Calculated properties

* GaRuSbO6 (P42nm), (100) surface, ending in O (out of 3 O) over 2 O (out of 3 O) and GaRuSb, from the bulk band edges: HSE06 hybrid DFT electron affinity 4.8 eV
* Cd4Al6O12Te (100) (I-43m), outermost layer half a plane of Al, subsurface 2 Cd, from the bulk band edges: HSE06 hybrid DFT electron affinity 4.4 eV
* MnSb2O4 (210) (P42/mbc), outermost layer 2 O (out of SbO2), subsurface Sb (out of SbO2), Sb (out of SbO), O, O (out of SbO) and 2 Mn, from the bulk band edges: HSE06 hybrid DFT electron affinity 3.5 eV
* Ti3Sn5S12 (001) (Pm), outermost layer S, subsurface Sn and S, from the bulk band edges: r²SCAN+rVV10 electron affinity 5.2 eV
* Pd3PtS4 (121) (P42/m), outermost layer S, subsurface S and Pt, from the bulk band edges: r2SCAN meta-GGA electron affinity 5.5 eV
* RhVO4 (110) (Cmcm), outermost layer V, subsurface O, from the bulk band edges: HSE06 hybrid DFT electron affinity 7.0 eV
* KCrP2S7 (C2), (10-1) surface, ending in S over S, P, S, KCrS3, S and P, from the bulk band edges: r2SCAN meta-GGA electron affinity 3.9 eV
* andalusite-type Al2GeO5 (110), outermost layer 2 O, subsurface half a plane of Al2Ge2O2 and O, from the bulk band edges: r2SCAN meta-GGA electron affinity 5.0 eV
* BaGe2F6 (C2/c), (001) surface, ending in F over F and F, from the bulk band edges: r2SCAN meta-GGA electron affinity 1.9 eV
* Cs2PdH4 (201) (P42/mnm), outermost layer H, subsurface half a plane of Cs, H and Pd, from the bulk band edges: HSE06 hybrid DFT electron affinity 0.9 eV
* LiHF2 (01-12) (R-3m), outermost layer F, subsurface LiH, from the bulk band edges: HSE06 hybrid DFT electron affinity -0.2 eV
* Zn3BeS4 (310) (P-43m), outermost layer Zn (out of ZnBe), subsurface S (out of Zn2S2), ZnBe, S, ZnS2 (out of Zn2S2) and S, from the bulk band edges: r2SCAN meta-GGA electron affinity 2.4 eV
* CaGa4O7 (100) (C2/c), outermost layer O, subsurface Ga, from the bulk band edges: r2SCAN meta-GGA electron affinity 3.9 eV
* w-BN (P63mc), (10-10) surface, ending in BN over BN, from the bulk band edges: HSE06 hybrid DFT electron affinity 0.6 eV; vs measured: BN (cubic, F-43m): electron affinity = -0.3 eV
* Cd2GeSiAs4 (001) (I-4), outermost layer half a plane of As, subsurface CdSi, from the bulk band edges: r²SCAN+rVV10 electron affinity 4.6 eV
* LaCrO3 (Pm-3m), (110) surface, ending in half a plane of O over LaCrO, from the bulk band edges: HSE06 hybrid DFT electron affinity 2.6 eV
* Ba7Nb(BO3)6 (10-10) (R-3), outermost layer 2 O, subsurface BaB2O, from the bulk band edges: HSE06 hybrid DFT electron affinity 0.7 eV
* InSb (100), outermost layer half a plane of In, subsurface Sb, from the bulk band edges: r²SCAN+rVV10 electron affinity 4.4 eV; vs measured: InSb (F-43m): electron affinity = 4.59 eV
* Ag2Al2Te3S (11-1) (C2), outermost layer S, subsurface AgAlTe, from the bulk band edges: r²SCAN+rVV10 electron affinity 4.0 eV
* Pb2CdO2Cl2 (20-3) (C2/m), outermost layer Cl, subsurface O, from the bulk band edges: HSE06 hybrid DFT electron affinity 3.5 eV
* GaAl3O6 (P-1), (100) surface, ending in 2 O over 2 Al, from the bulk band edges: r2SCAN meta-GGA electron affinity 3.7 eV
* BaRh2Si9 (C2/c), (010) surface, ending in half a plane of Si over Ba, from the bulk band edges: HSE06 hybrid DFT electron affinity 4.3 eV
* Cu2SiSe3 (Cc), (001) surface, ending in half a plane of Se over 2 Se, from the bulk band edges: HSE06 hybrid DFT electron affinity 4.8 eV
* RbCeSe2 (10-11) (R-3m), outermost layer half a plane of Rb, subsurface Se, from the bulk band edges: r²SCAN+rVV10 electron affinity 2.1 eV
* CuCoO3 (R-3), (0001) surface, ending in Cu over 3 O, from the bulk band edges: r²SCAN+U electron affinity 5.2 eV
* half-Heusler ErAuSn (311) (F-43m), outermost layer half a plane of Au, subsurface Sn, from the bulk band edges: r2SCAN meta-GGA (remark: 4f levels left out) electron affinity 3.9 eV
* IrSbP (010) (P21/c), outermost layer P, subsurface Sb, from the bulk band edges: HSE06 hybrid DFT electron affinity 4.2 eV
* marcasite-type RuSb2 (Pnnm), (001) surface, ending in half a plane of RuSb2 over RuSb2, from the bulk band edges: HSE06 hybrid DFT electron affinity 4.0 eV
* Be2SeS (102) (I-42d), outermost layer Be2SeS, subsurface Be2SeS, from the bulk band edges: r2SCAN meta-GGA electron affinity 3.1 eV
* α-KHF2 (100), outermost layer half a plane of KH, subsurface F, from the bulk band edges: HSE06 hybrid DFT electron affinity -0.5 eV
* MnP2S6 (0001) (R3), outermost layer 3 S, subsurface P, from the bulk band edges: HSE06 hybrid DFT electron affinity 5.7 eV
* tetragonal ZrO2 (101), outermost layer O, subsurface O and 2 Zr, from the bulk band edges: r2SCAN meta-GGA electron affinity 2.9 eV; vs measured: ZrO2 (phase not stated): electron affinity = 2.07 eV